First-principles data

We ran PET-OMAD-S (machine-learned potential) on IrO2 (P42/mnm) (at 9 GPa) and found that its elastic constant C44 is 113.6 GPa and its Poisson's ratio (Hill average) is 0.372.
We ran DFT (PBE) on Zr₃Al (Pm3̄m, cubic) (at p = 2 GPa) and found that its volume is 20.6 Å³/atom. In experiments on Zr3Al (Pm-3m) at ambient pressure, the volume is 21.18 Å³/atom (diffraction).
We ran PET-OMAD-S (machine-learned potential) on TaRu₃ (Pm3̄m, cubic) and found that its bulk modulus is 290 GPa.
When zinc-blende ZnSe (-1% uniaxial strain parallel to [111]) is calculated with Stillinger-Weber (force field), the volume is 22.7 Å³/atom. Experiment gives unstrained ZnSe (F-43m) a volume of 22.55 Å³/atom (diffraction).
When Cu3Au-type LiAu₃ is calculated with PET-OMAD-S (machine-learned potential), the bulk modulus is 120 GPa.
When zinc-blende CdS (F-43m) is calculated with LDA (VWN) (remark: doubtful: it includes the strain energy of another functional's geometry), the energy relative to the wurtzite structure is 0.94 meV/atom.
We ran DFT (r2SCAN) on alpha-Ta2C (P-3m1) (+2% uniaxial strain along [0001]) and found that its volume is 14.0 Å³/atom. As measured, unstrained Ta2C (P-3m1) has a volume of 13.77 Å³/atom (293 K, diffraction).
We ran AM05 on PbSb₂O₆ (P3̄1m, trigonal) and found that its volume is 15.2 Å³/atom. When it is measured, the volume is 14.54 Å³/atom (diffraction).